A freestanding sheet of 1T-SnSSe (4 layers) was studied in PBE+D3(BJ), where its computed band gap equals 0.45 eV. In experiments on SnSSe (alloy, P-3m1), the band gap is 1.59 eV (nanostructure, diffuse reflectance). monoclinic ordered W0.5Mo0.5InAs (space group C2/m) was studied in optB86b-vdW, where its computed band gap equals 0.00 eV.